Simulation summary

compound & symmetry & functional & remark & average volume per atom [Å³ per atom] & experiment \\
\hline
tausonite (SrTiO₃) & - & GGA-PBEsol & - & 11.8 & volume 11.85 Å³/atom (diffraction) \\
HoAu₃ & #59 & r²SCAN+rVV10 & - & 19.1 & volume 19.13 Å³/atom (diffraction) \\
Cr₂N & #162 & r²SCAN-L & - & 10.1 & volume 9.97 Å³/atom (diffraction) \\
PtSe₂ & #164 & DFT-LDA & - & 19.3 & volume 20.18 Å³/atom (diffraction) \\
alpha-TiAu & - & PBE+D3 & - & 16.4 & TiAu (Pm-3m): volume 17.23 Å³/atom (diffraction) \\
Mn2Al3Si3O11(OH)3 & P21/m & r²SCANh & - & 9.0 & volume 9.33 Å³/atom (diffraction) \\
orthorhombic Ru₂Si₃ & - & rVV10 & - & 14.3 & volume 13.45 Å³/atom (diffraction) \\
hedenbergite (CaFeSi₂O₆) & - & GGA-PBEsol & - & 11.0 & volume 11.23 Å³/atom (100 K, diffraction) \\
filled skutterudite CaFe₄Sb₁₂ & - & GGA-PBE & - & 22.9 & - \\
B2 GdRh & - & r²SCAN & - & 20.5 & volume 20.27 Å³/atom (diffraction) \\
Co2VGa & Fm-3m & r²SCAN & - & 11.7 & volume 12.08 Å³/atom (diffraction) \\
Ti₅Ge₃ & #193 & r²SCAN-L & - & 16.0 & volume 16.06 Å³/atom (diffraction) \\
CsH₂PO₄ & #11 & r²SCANh & - & 14.5 & volume 14.67 Å³/atom (diffraction) \\
Cs2In2(Te4O10)(TeO3)2 & P-1 & r²SCANh & - & 18.4 & volume 17.95 Å³/atom (298 K, diffraction) \\
CsCl-type LaMg & - & MS2 & - & 30.5 & volume 31.17 Å³/atom (diffraction) \\
olivine-type Mg₂GeSe₄ & - & r²SCAN+D3 & - & 23.5 & - \\
Li2MoO3(TeO3) & P21/c & BEEF-vdW & - & 12.9 & volume 12.17 Å³/atom (293 K, diffraction) \\
C14 HfMn2 & P63/mmc & PET-OMATPES (a learned potential that was trained on r²SCAN), at its own relaxed structure and not DFT's & - & 14.2 & volume 14.79 Å³/atom (diffraction) \\
spinel MnV₂O₄ & - & r²SCAN+U & - & 11.1 & volume 11.04 Å³/atom (diffraction) \\
SiB6 & Pm-3m & HSE06+D3 & D3 may have made this false & 9.7 & volume 10.06 Å³/atom (diffraction) \\
barium hexaferrite (BaFe₁₂O₁₉) & - & B3LYP & - & 11.2 & volume 10.55 Å³/atom (diffraction) \\
Ba₃GeS₅ & #62 & BEEF-vdW & - & 28.9 & volume 27.49 Å³/atom (296 K, diffraction) \\
powellite (CaMoO₄) & - & r²SCAN, at 300 K with vibrations & - & 13.2 & volume 12.99 Å³/atom (298 K, diffraction) \\
Sr₃Cr₂O₈ & #166 & DFT-LDA & - & 13.0 & volume 13.89 Å³/atom (diffraction) \\